Computed values

r2SCAN+D4 run on F1 S1 Sb1 (P21) finished: volume = 21.0 Å³ per atom
r2SCAN+U run on TlSr3Fe4O12 (Amm2) (remark: the magnetic order is undecided) finished: maximum on-site magnetic moment = 3.72 μ_B, volume magnetization μ0M = 0.37 T, absolute spin polarisation at the Fermi level = 33 %, ferromagnetic stabilization energy relative to the lowest competing magnetic order = -11 meV per magnetic atom
HSEsol run on InOCl (Pmmn) finished: calculated VBM–CBM gap = 4.14 eV
r2SCAN+rVV10 run on Pb1 Te2 Tl2 (R-3m) finished: formation energy = -0.39 eV per atom
DFT (r2SCAN) run on Na7Bi3O10 (C2) finished: net magnetic moment μ = 0.00 Bohr magnetons per atom
the learned potential PET-OMATPES, at its own relaxed structure and not DFT's run on As1 Mn1 Ru1 (P4/nmm) finished: volume after relaxation with a machine learning potential = 16.13 Å³ per atom, formation energy ΔEf with structures relaxed and evaluated by a machine-learned interatomic potential = -0.383 eV per atom, MLIP energy above competing phases (MLIP-relaxed structures) = 38 meV per atom; vs lab value: As1 Mn1 Ru1 (P-62m): volume 14.76 Å³/atom (diffraction)
DFT (r2SCAN) run on Cr3 Mg1 O6 (R3) finished: volume = 9.6 Å³ per atom
r2SCAN+U run on Co1 F6 K2 Mg1 (P4/mmm) finished: maximum on-site magnetic moment = 2.62 μ_B, volume magnetization μ0M = 0.00 T, ferromagnetic stabilization energy relative to the lowest competing magnetic order = -37 meV per magnetic atom
the learned potential PET-OMat, at its own relaxed structure and not DFT's run on Li4 Sm1 Tl3 (I212121) finished: MLIP equilibrium volume V0 = 21.95 Å³ per atom, ML-potential formation energy at its own relaxed geometry = -0.237 eV per atom, distance to the convex hull for the structure optimised solely with a machine-learnt potential = 61 meV per atom
r2SCAN+U run on B2 Mn1 O6 Ti1 (R-3), gap: HSE06, wavelength: 589, thickness: 500 finished: calculated Kane energy parameter of the lowest vertical band-to-band transition = 0.07 eV
hybrid DFT (HSE06) run on AgAl3S5 (P1) finished: calculated VBM–CBM gap = 3.76 eV
DFT (r2SCAN) run on CuGeO3 (copper germanate) (Pnma) finished: calculated VBM–CBM gap = 1.56 eV; vs lab value: CuGeO3 (orthorhombic chain germanate, Pmma): band gap 3.5 eV (optical absorption)
r2SCAN+U run on Mo1 Nb1 O4 (I41md) finished: volume = 12.0 Å³ per atom
DFT (r2SCAN) run on Na1 O6 Os1 U1 (Cm) finished: formation energy = -2.21 eV per atom
DFT (r2SCAN) run on Mn6Co6BP5 (P21/m) finished: volume = 11.0 Å³ per atom
r2SCAN+U run on F5 Mn1 N1 Sr2 (C2/m) finished: calculated minimum direct band gap = 1.27 eV
HSEsol run on Ag1 In1 Te4 Zn2 (I-42m) finished: volume = 30.3 Å³ per atom
DFT-PBE run on Bi1 Cs2 Na1 O4 (P21/m) finished: volume = 23.2 Å³ per atom
r2SCAN+rVV10 run on Cl2 N2 Ti1 Zr1 (P21/m), without spin polarization finished: formation energy = -1.99 eV per atom
DFT (r2SCAN) run on C4 Ga1 Re1 V4 (P-6m2) finished: calculated VBM–CBM gap = 0.00 eV
DFT (r2SCAN) run on B19 Co1 Fe8 Mn11 (P1) finished: net magnetic moment μ = 1.00 Bohr magnetons per atom
hybrid DFT (HSE06) run on Mg2Te (I-4m2) finished: calculated minimum direct band gap = 1.25 eV
DFT (r2SCAN) run on Cs1 Na1 Se1 (P4/nmm) finished: shear modulus of elasticity = 9.8 GPa, Young's modulus E = 25 GPa
DFT (r2SCAN) run on orthorhombic chromium monoboride finished: bulk modulus B = 273 GPa; vs lab value: bulk modulus 269 GPa (powder, X-ray diffraction under hydrostatic compression)
DFT (r2SCAN) run on Al2 Nb1 Ti3 (I4/mmm), (112) surface plane finished: surface energy γ = 2.20 J m⁻²
r2SCAN+rVV10 run on B1 F7 Sn2 (C2/m) finished: volume = 14.9 Å³ per atom; vs lab value: B1 F7 Sn2 (P21/c): volume 16.80 Å³/atom (diffraction)
DFT-PBE run on Nb1 Os1 Ta1 W1 (Pnma) finished: crystal density = 16.26 g/cm^3, signed distance to the hull of all other phases (positive above) = 8 meV per atom, cohesive energy Ec = 8.22 eV per atom, D(EF) = 0.28 per eV per atom
DFT-PBE run on Cu3 S3 Y1 (R-3) finished: volume = 17.7 Å³ per atom
DFT (r2SCAN) run on KTlGa2O4 (R-3) finished: volume = 15.5 Å³ per atom
DFT (r2SCAN) run on Cu1 Mn2 O6 Ti1 (P-1) finished: formation energy = -2.15 eV per atom
r2SCAN, harmonic run on Li1 Lu1 O2 (Pnma), element: Li finished: RMS displacement of Li along one axis at 298 K (r2SCAN) = 0.110 Å
hybrid DFT (HSE06) run on Ba2BiInSe5 (Cmc21) finished: calculated minimum direct band gap = 2.12 eV